PBEsol, Reuss's bound, as under hydrostatic pressure run on CdI2-type CoBr2 finished: bulk modulus = 8 GPa; vs observed: bulk modulus 24.9 GPa
vdW-DF2 run on B2 TiFe finished: formation energy = -0.44 eV per atom; vs observed: formation enthalpy -45 kJ/mol (at 298 K, by solution calorimetry)
r2SCAN run on gamma-CsPbI3 (Pnma) finished: cohesive energy = 2.65 eV per atom
PBEsol run on monoclinic Bi3O4Cl (C2/c) finished: formation energy = -1.27 eV per atom
vdW-DF2 run on alpha-MnSO4 finished: calculated band gap = 2.19 eV
r2SCAN run on tetragonal intermetallic ScCu2 (I4/mmm) finished: formation energy = -0.24 eV per atom
PBE0 run on orthorhombic Sr2SnS3F2 (Pnma) finished: calculated band gap = 3.99 eV; vs observed: Sr2SnS3F2 (orthorhombic): band gap 3.06 eV
rVV10 run on roquesite (CuInS2) finished: lattice constant a = 5.600 Å, lattice constant c = 11.291 Å; vs observed: a = 5.517, c = 11.122 Å (tetragonal)
optB86b-vdW run on β-AgI (P6_3mc) finished: volume = 34.9 Å³ per atom; vs observed: volume 34.03 Å³/atom (diffraction)
PBE run on tetragonal cesium mercury sulfide (Cs2Hg6S7) (P4_2nm) finished: lattice constant a = 14.341 Å, lattice constant c = 4.258 Å; vs observed: a = 14.063, c = 4.189 Å (215 K, diffraction)
PBE run on BaSnS2 (P21/c) finished: formation energy = -1.33 eV per atom
r2SCAN0 run on rocksalt SrS (Fm-3m) finished: calculated band gap = 4.40 eV; vs observed: band gap 4.3 eV (face-centred cubic)
PBE+D3 run on hexagonal BaTiSi3O9 (P-6c2) finished: volume = 13.5 Å³ per atom; vs observed: volume 13.31 Å³/atom (diffraction)
vdW-DF3-opt2 run on Ni2TiAl (Fm-3m) finished: magnetic moment = 0.00 μB per atom
revPBE+D3 run on M-type hexaferrite SrFe12O19 (remark: D3 may have made this false; the same as without the splitting, since it is a metal in revPBE+D3) finished: highest phonon at Γ with LO-TO splitting = 617 cm⁻¹
BEEF-vdW run on cubic potassium telluride (K2Te) (Fm-3m) finished: formation energy = -1.06 eV per atom